According to PET-MAD-S 1.6 (machine-learned potential), CsKClI in R3m, no. 160 has a C44 of 11.28 GPa, a Voigt-Reuss-Hill Poisson ratio ν_VRH of 0.283, a longitudinal wave velocity of the polycrystalline aggregate of 2.641 km s⁻¹, an isotropic aggregate VS of 1.453 km s⁻¹ and a θD from elastic constants of 137.6 K.
At the GGA-PBE level, TlBGaAl2As5 in R3m, no. 160 shows a calculated bandgap energy of 0.0 eV.
At the r2SCAN meta-GGA level, IrSi in P213 shows a Hill shear modulus of 94.78 GPa, a Young's modulus (Voigt–Reuss–Hill average) of 254.6 GPa, a C11 of 390.0 GPa, a C12 of 210.2 GPa, a C44 of 98.18 GPa and a Voigt-Reuss-Hill Poisson ratio ν_VRH of 0.343.
At the GGA-PBEsol level, Ni2GaSb in Pmn2_1, no. 31 (+2.4% [001] uniaxial strain) shows a density of electronic states g(E) within roughly 0.2 eV on either side of the Fermi level of 0.339 states/eV per atom, an energy difference ΔE with respect to the unstrained lattice of 1.976 meV per atom and a uniaxial tensile stress (negative in compression) of 1.691 GPa.
At the SCAN level, Ta3NbC4 in C2/c, no. 15 (remark: doubtful: it includes the strain energy of another functional's geometry) shows an energy measured from that of the C2/m ordering with an unlike-pair fraction of 42% of 0.103 meV per atom.
According to AM05, copper zinc tin sulfide (Cu2ZnSnS4) in I-4, no. 82 (+3% biaxial strain in (001), no Poisson relaxation) has a calculated minimum vertical band gap of 0.182 eV.
According to GGA-PBEsol, Li2AuGe in F-43m (on the lattice of Li2AuSn) has a lowest optical phonon frequency at Γ (imaginary shown as negative) of 84.55 cm⁻¹.
At the mBJ level, lithium hexafluoroplatinate(IV) (Li2PtF6) in P4_2/mnm, no. 136 (+3% equibiaxial strain in (001)) (remark: doubtful) shows an effective mass of electrons of 3.30 m_e.
At the PBE+SOC level, half-Heusler TiPtGe in F-43m shows an effective mass of electrons of 0.53 m_e.
According to MACE-MPA-0 (machine-learned potential), Bi2RuFeO6 in R3, no. 146 has an average volume per atom of 13 A^3/atom.
According to GGA-PBE, Sc2GaAlO6 in P-6m2 (-1.2% biaxial strain in the (11-20) plane) has a calculated minimum vertical band gap of 3.530 eV.
According to r2SCAN meta-GGA, tetragonal PbVO3 (-0.8% equibiaxial strain in (110)) has a magnetic moment of 0.2 μ_B/atom.
According to rigid-ion Morse (force field), GeSi3O8 in C2, no. 5 (+2.4% equibiaxial strain in (001)) has an average volume per atom of 16 A^3/atom.
At the GGA-PBE level, RuCrN2 in P3m1, no. 156 (constrained to the RuWN2 lattice) shows a magnetic moment of 0.4 μ_B/atom.
According to r2SCAN meta-GGA, NaSn2As2 in R-3m, no. 166 has an average volume per atom of 26 A^3/atom. When it is measured, the volume is 25.55 Å³/atom (diffraction).
According to PBE0@PBE, Ga3AlN4 in Pm (-3% biaxial strain in the (001) plane, other dimensions held) has a calculated bandgap energy of 4.6 eV. In the lab, Ga3AlN4 (alloy, P63mc) shows a band gap of 3.95 eV (film, 106 nm, 300 K, spectroscopic ellipsometry).
According to r2SCAN meta-GGA, rock salt lanthanum monotelluride has a ΔEf of -1.8 eV/atom. In experiments on LaTe (Fm-3m), the formation enthalpy is -279.2 kJ/mol (298 K, Knudsen effusion mass spectrometry).
According to GGA-PBE, Er2NiSiGe in C2/m has a lattice parameter a of 10.21 angstrom, a b-axis length of 4.185 angstrom, a unit cell dimension c of 9.988 angstrom and an angle β between the conventional lattice vectors a and c of 117.6 deg.
According to GGA-PBEsol, Al2Cu in P-3m1 (+1% biaxial strain in the (0001) plane) has an average volume per atom of 15 A^3/atom. In the lab, unstrained Al2Cu (I4/mcm) shows a volume of 14.96 Å³/atom (diffraction).
According to PET-OMAD-S (machine-learned potential), In2Ga5As7 in R3m, no. 160 (+1% equibiaxial strain in (0001)) has an average volume per atom of 25 A^3/atom.
According to PW91, CdMnTe2 in Cmmm, no. 65 has a magnetic moment of 0.0 μ_B/atom.
According to MACE-MPA-0 (machine-learned potential), YSn2 in Fd-3m, no. 227 has an average volume per atom of 28 A^3/atom.
At the PBE+D3(BJ) level, CdZnO2 in P3m1, no. 156 (-0.5% equibiaxial strain in (0001)) shows an energy difference ΔE with respect to the unstrained lattice of 0.439 meV per atom and an average in-plane stress (σxx + σyy)/2 (tensile > 0) of -0.667 GPa.
At the SevenNet-l3i5 (machine-learned potential) level, ThCr2Si2-type BaPd2As2 in I4/mmm, no. 139 (starting from the I4/mmm structure) shows an energy relative to the P4/mmm phase of 9.44 meV per atom.
At the GGA-PBE level, TaNbCN in Pmm2, no. 25 (-2% [010] uniaxial strain) shows a density of electronic states g(E) within roughly 0.2 eV on either side of the Fermi level of 0.512 states/eV per atom, an energy difference ΔE with respect to the unstrained lattice of 11.30 meV per atom and a uniaxial tensile stress (negative in compression) of -16.05 GPa.
According to AM05, VTaC2 in I4_1/amd, no. 141 (+2% [100] uniaxial strain) has a density of electronic states g(E) within roughly 0.2 eV on either side of the Fermi level of 0.502 states/eV per atom.
At the GGA-PBE level, ZnMn2Se4 in Fd-3m (+1.5% uniaxial strain along [001]) shows a magnetic moment of 1.1 μ_B/atom.
At the revPBE level, Fe2RuNiB2 in Fmm2 shows a calculated bandgap energy of 0.0 eV.
According to HSE06@PBE, WSO6 in P4mm, no. 99 has a calculated bandgap energy of 3.1 eV.
According to r2SCAN meta-GGA, Rb in Im-3m has an average volume per atom of 95 A^3/atom. When Rb (Im-3m) is measured, the volume is 88.56 Å³/atom (90 K, diffraction).
At the GGA-PBE level, WMo3 in R-3m, no. 166 (+1.2% [1-100] uniaxial strain) shows a density of electronic states g(E) within roughly 0.2 eV on either side of the Fermi level of 0.589 states/eV per atom, an average Fermi velocity of 7.344 10⁵ m/s, an energy difference ΔE with respect to the unstrained lattice of 2.051 meV per atom and a uniaxial tensile stress (negative in compression) of 3.587 GPa.
At the PET-OMat-S+D3(BJ) (machine-learned potential) level, cadmium(II) chloride (CdCl2) in R-3m, no. 166 shows an average volume per atom of 25 A^3/atom. When CdCl2 (R-3m) is measured, the volume is 24.94 Å³/atom (diffraction).